Calculated properties

According to r2SCAN meta-GGA, SrNi4In [F-43m, #216] has a V/N of 15.1 Å³ per atom.
According to r2SCAN+U+rVV10, Rb2MnPdBr6 [Fm-3m, #225] has a V/N of 29.2 Å³ per atom.
At the r2SCAN meta-GGA level, Ca3CrN4 [Pnma] shows a V/N of 13.5 Å³ per atom.
At the r2SCAN meta-GGA level, Zr3RhIrIn3 [P-6, #174] shows a V/N of 20.1 Å³ per atom.
According to r2SCAN+U, FeAmTeO6 [P-31c, #163] has a V/N of 13.1 Å³ per atom.
According to r2SCAN meta-GGA, K3Zn4F12 [Im-3m, #229] has a V/N of 13.3 Å³ per atom.
According to r2SCAN meta-GGA, La2Pt4Zn3Ge [P-4m2, #115] has a V/N of 19.4 Å³ per atom.
At the r2SCAN+rVV10 level, (H3O)C2O2Cl3·5H2O [P-1, #2] shows a V/N of 10.2 Å³ per atom.
At the r2SCAN+rVV10 level, Ba6As2SeS [P21/c, #14] shows a V/N of 38.9 Å³ per atom.
According to r2SCAN meta-GGA, ordered Mg1.5Zn0.5Pd3 [P21/m, #11] has a V/N of 15.1 Å³ per atom.
According to r2SCAN+rVV10, Cs3Ac3PaS8 [R-3m, #166] has a V/N of 35.8 Å³ per atom.
At the r2SCAN+rVV10 level, Tl2TeAt4 [I4/mmm, #139] shows a V/N of 43.3 Å³ per atom.
According to r2SCAN+rVV10, CsLaSiS4 [P21/m] has a V/N of 27.7 Å³ per atom.
According to r2SCAN+rVV10, Rb2PuI4Br2 [C2/m, #12] has a V/N of 40.7 Å³ per atom.
According to r2SCAN meta-GGA, Li4NAt [Pbcm, #57] has a V/N of 18.8 Å³ per atom.
At the r2SCAN meta-GGA level, K2Pb3F8 [C2/m, #12] shows a V/N of 22.0 Å³ per atom.
At the r2SCAN meta-GGA level, VMoCo6 [P4/mmm, #123] shows a V/N of 11.0 Å³ per atom.
According to r2SCAN meta-GGA, LaRuF6 [Fm-3m] has a V/N of 20.1 Å³ per atom.
At the r2SCAN+U level, FrMoF4 [P4/mbm] shows a V/N of 18.8 Å³ per atom.
According to r2SCAN meta-GGA, Nb3Cr2Mn7 [R-3m, #166] has a V/N of 14.6 Å³ per atom.
At the r2SCAN meta-GGA level, BaIn2Ga2 [I4/mmm, #139] shows a V/N of 26.7 Å³ per atom.
At the r2SCAN+rVV10 level, ordered SnI1.75Br0.25 [P3m1, #156] shows a V/N of 39.7 Å³ per atom.
At the r2SCAN meta-GGA level, hexagonal Laves phase ZrAl2 shows a V/N of 17.6 Å³ per atom.
At the r2SCAN meta-GGA level, beta-K2SO4-type Tl2SeO4 shows a V/N of 18.9 Å³ per atom. Experiment gives it a volume of 18.91 Å³/atom (diffraction).